HfZrTiSe6, isolated sheet, under an in-plane biaxial strain of +1.2% by vdW-DF-cx → calculated band-gap energy 0.20 eV
antifluorite Na2O, +2.4% [111] uniaxial strain, lateral dimensions fixed by B3LYP → calculated band-gap energy 3.59 eV
GaBAsSb (space group Pmm2), uniaxial [100] strain of -1.5% by r²SCAN+D4 → calculated band-gap energy 0.00 eV
Li2Sn2O5 (space group Ccc2), uniaxial [010] strain of +1.5% by PBE+D3(BJ) → calculated band-gap energy 2.01 eV
HfO2 (space group P-3m1) by DFT (PBE) → calculated band-gap energy 4.52 eV [expt.: HfO2 (phase not stated): band gap 5.6 eV]
perovskite-type RbNbO3 (space group Amm2), -1.5% biaxial strain parallel to (001) by PW91 → calculated band-gap energy 2.23 eV
ordered PtSi0.25Ge0.75 (space group Pm), 6 GPa by DFT-LDA → calculated band-gap energy 0.00 eV
ZnSiO3 (space group Cm) by HSE06@PBE → calculated band-gap energy 2.97 eV
Mg2GeCo3O6 (space group P3m1), on the lattice of Mg2CdCo3O6 by DFT (PBE) → calculated band-gap energy 0.00 eV
vacancy-ordered double perovskite Cs2TiCl6 by LAK → calculated band-gap energy 2.73 eV [expt.: Cs2TiCl6 (Fm-3m): optical gap 2.54 eV (film, optical absorption onset)]
CsGaOS (space group Pmm2), constrained to the CsInOS lattice by PW91 → calculated band-gap energy 0.00 eV
PbSnSeTe (space group P4/mmm), +2% uniaxial strain along [110] by r2SCAN meta-GGA → calculated band-gap energy 0.00 eV
Hf2TiS5Se, isolated sheet, constrained to the Hf2ZrS5Se lattice by HSE06 hybrid DFT → calculated band-gap energy 1.43 eV
SnO (space group Cmce) by HSE06@PBE → calculated band-gap energy 2.09 eV [expt.: SnO (P4/nmm): band gap 0.7 eV]
NaBa2LaTi4O12 (space group P4/mmm) by PBE0 → calculated band-gap energy 3.94 eV
ordered In0.25Ga0.75Te (space group P3m1) by rev-vdW-DF2 → calculated band-gap energy 0.33 eV
ZrPCl (space group P3m1), +0.8% biaxial strain parallel to (0001) by GW (G₀W₀@PBE) → calculated band-gap energy 2.41 eV
CdCl2, isolated sheet by r2SCAN meta-GGA → calculated band-gap energy 4.65 eV
TaNbO5 (space group Pmn21), -3% biaxial strain parallel to (001) by HSE06@PBE → calculated band-gap energy 3.84 eV
ordered Mn2Ga0.5Al0.5C2 (space group C2/m), constrained to the Mn4GaAlB4 lattice by DFT (PBE) → calculated band-gap energy 0.00 eV
AgGaTeSe (space group Pm) by DFT (PBEsol) → calculated band-gap energy 0.00 eV
MgZn5O6 (space group P3m1), +2% biaxial strain in the (0001) plane, other dimensions held by HSE06@PBE → calculated band-gap energy 2.72 eV
BaPb (space group Cmcm) by PBEsol+D3 → calculated band-gap energy 0.00 eV
ordered Hg0.5Mg0.5S (space group P3m1), +2% [0001] uniaxial strain, lateral dimensions fixed by PBE0@PBE → calculated band-gap energy 2.30 eV